1. Pb4Zr3TiO12 (space group Pm), (100) surface: DFT-r2SCAN surface energy σ 0.94 J/m²
2. Cu2Mo4O13 (space group P-1, No. 2): DFT-HSE06 computed band gap E_g 1.85 eV
3. TiCu6Ga6 (space group Immm): DFT-r2SCAN modulus of rigidity (G) 69 GPa, modulus of elasticity 176 GPa
4. Sr3Fe2O6 (space group Cc, No. 9): r²SCAN+U magnetic moment per atom 0.00 μB per atom
5. Ba5Nb16O23F2 (space group I4/mmm, No. 139): DFT-r2SCAN modulus of rigidity (G) 92 GPa, modulus of elasticity 234 GPa
6. Sc6Pd6CuAl16 (space group Fm-3m, No. 225): DFT-r2SCAN volume per atom 16.4 Å^3/atom
7. RbLiSe (space group P4/nmm, No. 129): r²SCAN+rVV10 compression modulus 26 GPa
8. SnNb2SeS4 (space group P-1, No. 2): r²SCAN+rVV10 magnetic moment per atom 0.00 μB per atom
9. RbAgZrSeS2 (space group P21/m, No. 11): DFT-r2SCAN density 4.62 g cm⁻³, energy relative to competing phases -19 meV/atom, E_coh 4.33 eV/atom
10. Mg4CoIr6P6 (space group Im-3m, No. 229): DFT-r2SCAN volume per atom 14.5 Å^3/atom
11. Cu(NO3)2 (space group P-1): r²SCAN+U+rVV10 modulus of rigidity (G) 9 GPa, modulus of elasticity 21 GPa
12. Mg10ZnO10(OH)F(0001) surface (space group R-3m, No. 166), against: CdTe: HSE06, as a correction to r²SCAN+rVV10 ionization potential from the HSE06 hybrid functional 8.59 eV, HSE06 electron affinity 3.48 eV
13. AgSbO3 (space group Pn-3): DFT-r2SCAN volume per atom 13.9 Å^3/atom [expt.: AgSbO3 (Fd-3m): volume 13.44 Å³/atom (298 K, diffraction)]
14. GaTeI (space group P3m1, No. 156): r²SCAN+D4 magnetic moment per atom 0.00 μB per atom
15. TaW3B4(112) surface (space group Cm, No. 8): DFT-r2SCAN (remark: on the TaWB2 side of (112), with the saddle 0.12 eV below the gas) activation barrier E_a for dissociative adsorption of NH3(g) calculated with the r2SCAN functional 0.00 eV
16. NaCaAlGeO5 (space group P21, No. 4): DFT-r2SCAN modulus of rigidity (G) 46 GPa, modulus of elasticity 120 GPa
17. BaHgSe2 (space group Pca21), (210) surface: DFT-r2SCAN surface energy σ 0.40 J/m²
18. Ni3S2 (space group R32, No. 155): DFT-r2SCAN density 6.07 g cm⁻³, energy relative to competing phases -43 meV/atom, E_coh 4.41 eV/atom, DOS(E_F) 0.40 per eV per atom [expt.: density 5.87 g/cm³ (heazlewoodite, calculated from X-ray cell), cohesive energy 4.3 eV per atom]
19. Ti4MoN5 (space group I4/mmm, No. 139): DFT-r2SCAN magnetic moment per atom 0.00 μB per atom
20. double perovskite Sr2CaTeO6(10-2) surface: DFT-r2SCAN surface energy σ 1.31 J/m²
21. Na2Tl5Ag3Mg2Hg2S14(100) surface (space group C222, No. 21): DFT-r2SCAN surface energy σ 0.33 J/m²
22. Si2(CN2)N2 (space group Aea2, No. 41): DFT-r2SCAN magnetic moment per atom 0.00 μB per atom
23. Zr (space group Cmcm, No. 63): DFT-r2SCAN weighted surface energy of the Wulff shape 1.74 J/m², dominant facet family's share of the equilibrium crystal shape (ECS) area 21 %, equilibrium morphology flatness 1.02, elongation of the equilibrium crystal shape 1.02, sphericity (Wulff construction) 0.96, formation energy of a 5-nanometer particle 0.343 eV/atom [expt.: Zr (α (hcp), P63/mmc): mean surface energy 1.9 J/m²]
24. Mg8HfSi7F48 (space group R-3, No. 148): DFT-r2SCAN magnetic moment per atom 0.00 μB per atom
25. V2Te (space group Pmmn, No. 59): DFT-r2SCAN ΔE_f -0.13 eV/atom
26. K2Nb6P3S6 (space group P-62m): DFT-r2SCAN compression modulus 78 GPa
27. Ca15Mg6Sb4As2S12 (space group C2/m, No. 12): r²SCAN+rVV10 computed band gap E_g 1.00 eV
28. CsC6O3NH4 (space group P21/c, No. 14): derived from HSE06, and from the study of self-trapping (r²SCAN, with the carrier's self-interaction removed), with any spin-orbit correction computed band gap (including any spin-orbit correction) minus the self-trapped hole level depth 2.11 eV
29. NaThPd6(201) surface (space group P4/mmm, No. 123): DFT-r2SCAN work function φ 3.79 eV
30. WO3 (space group I-42d, No. 122): DFT-r2SCAN density 5.71 g cm⁻³, energy relative to competing phases 25 meV/atom, E_coh 6.41 eV/atom [expt.: WO3 (P21/c): density 7.16 g/cm³, cohesive energy 2439.8 kJ/mol (atomisation enthalpy at 298 K)]
31. Cu2MgGeSe4 (space group I-4, No. 82), carriers: holes: HSE06 with spin-orbit coupling where it matters, averaged at 300 K, over all directions average hole effective mass (HSE06) 0.86 m₀
32. V4C3S2 (space group P-3m1), compare: mixture: DFT (LDA) LDA equilibrium volume 10.95 Å^3/atom, formation energy in the local density approximation -0.715 eV/atom